CoPt2Cu2 in #164, at the lattice parameters of CoNi2Cu2 / r²SCAN / magnetization M 0.41 μ_B/atom
potassium oxide in #166 / MACE-MPA-0+D3(BJ) (machine-learned potential) / volume per atom 22.3 Å³/atom; vs experimental value: K2O (Fm-3m): volume 22.22 Å³/atom (diffraction)
silver bismuth telluride in #122 / PBEsol+D3 / directionally averaged hole effective mass (harmonic mean) 0.575 m0
ZrSn4S7Se3 in #156 / r²SCAN0 / theoretical minimum vertical band gap 2.830 eV
KTlBr2 in #166, at the lattice parameters of KTlI2 / SevenNet-0 (machine-learned potential) / bulk modulus K 4 GPa
Ca2CdO3 in #164 / HSE06 / theoretical minimum vertical band gap 4.144 eV / directionally averaged hole effective mass (harmonic mean) 0.811 m0
CaGe2P2 in #166 / LDA / near-Fermi-level density of states (DOS, window half-width ≈ 0.2 eV) 0.092 states/eV per atom
carbon dioxide in #166 / HSE06+D3 (remark: doubtful: two programs disagree under rVV10) / volume per atom 15.4 Å³/atom; vs experimental value: CO2 (Pa-3): volume 14.82 Å³/atom (150 K, diffraction)
Ca2MnI6 in #162, 1 GPa / rMGGAC / largest local spin magnetic moment μ_spin 4.548 Bohr magnetons
Na2H16SO12 in #2, +1.5% (001) biaxial strain / HSE06+D3 / volume per atom 8.5 Å³/atom; vs experimental value: unstrained Na2H16SO12 (P-1): volume 8.45 Å³/atom (293 K, diffraction)
cubic barium stannate in #221 / PBEsol (remark: doubtful) / directionally averaged hole effective mass (harmonic mean) 0.971 m0
CoAgAl6 in #160 / SevenNet-0 (machine-learned potential) / bulk modulus K 87 GPa
YRu3B2 in #191, at the lattice parameters of URu3B2 / r²SCAN / theoretical bandgap 0.00 eV; vs experimental value: unstrained YRu3B2 (P6/mmm): band gap 0 eV (a metal, no gap)
C7H5Br2NO2 in P-1, -1% uniaxial strain along [001] / optB86b-vdW / theoretical bandgap 2.66 eV
Mn5B2 in #15 / LDA / magnetization M 0.16 μ_B/atom
Ti6Sc2N in #164 / r²SCAN / volume per atom 17.2 Å³/atom
Fe2Pd3Ni3 in #47, -1% (001) biaxial strain / PBEsol / magnetization M 1.15 μ_B/atom
LaFeSe3 in #62, alternating spin-up and spin-down (110) planes / r²SCAN / volume per atom 23.8 Å³/atom
K2CdSnI6 in R3, +1% biaxial strain in the (0001) plane / HSE06 / lattice strain Δd/d_0 of the (0001) planes -1.342 %
SmSF in R-3m / r²SCAN (remark: doubtful: the run may have ended in a false, metastable or unconverged electronic or spin state) / theoretical bandgap 0.00 eV; vs experimental value: SmSF (P4/nmm): band gap 2.53 eV (optical absorption edge)
La4Ti3O12 in #148, 6 GPa / HSE06 / a-axis lattice constant 5.491 Å / lattice parameter c 25.77 Å / ρ_calc 6.597 g cm⁻³ / ⟨d_NN⟩ 2.000 Å / minimum distance from O to its nearest neighbors 1.845 Å / longest center-to-vertex distance in the O coordination polyhedron 2.069 Å; vs experimental value: La4Ti3O12 (R-3) at ambient pressure: a = 5.561, c = 26.24 Å (diffraction)
SrSnO3 in Imma, +2% biaxial strain in the (100) plane / r²SCAN / volume per atom 13.7 Å³/atom; vs experimental value: unstrained SrSnO3 (Pnma): volume 13.07 Å³/atom (diffraction)
Ta2GaC in P63/mmc, at 15 GPa / rMS-RPBEl / theoretical bandgap 0.00 eV
lithium antimonate in #167 / PBEsol / volume per atom 10.5 Å³/atom; vs experimental value: LiSbO3 (Pnna): volume 10.78 Å³/atom (diffraction)